Simulation summary

HfO2 (hafnium(IV) oxide) (P42/nmc) / MACE-MPA-0 (machine-learned potential) / volume: 11 Å³ per atom [experimental value: HfO2 (P21/c): volume = 11.53 Å³/atom (diffraction)]
L10 CoNi, at 10 GPa / DFT (PBEsol) / change in volume: -3.825 %
In4AlSb2As3 (R3m) / PET-OMAD-S (machine-learned potential) / lowest optical phonon at the zone centre (negative if imaginary): 26.84 cm⁻¹
AlInGa2O6 (P-3m1) / hybrid DFT (HSE06) / calculated band gap: 3.9 eV
NaAgS (Pnma), at 2 GPa / LAK / calculated smallest direct gap: 0.942 eV
CrO3 (chromic anhydride) (Ama2), +1% uniaxial strain along [100] / DFT (LDA) (remark: doubtful) / mean electron mass: 7.30 electron masses
SnSbBr (P3m1) / rVV10 (remark: doubtful: it relaxed to a cell whose proportions differ from the given one's by over 8%) / energy of formation: -0.3 eV per atom
MgCuO2 (Pm) / TPSS / density of states within about 0.4 eV of the Fermi level: 0.568 states/eV per atom / spin polarisation near the Fermi level: -54.06 % / largest spin moment on one atom: 0.607 μB
Ti3AlB2 (P63/mmc) / optB88-vdW / volume: 14 Å³ per atom
silver(I) perrhenate scheelite / mBJ / mean electron mass: 2.69 electron masses
HfZr2TiO8 (C222) / SCAN / volume: 13 Å³ per atom
Ba3HfZr2O9 (Cmmm), +1.5% biaxial strain in the (001) plane / DFT (PBE) / mean electron mass: 0.48 electron masses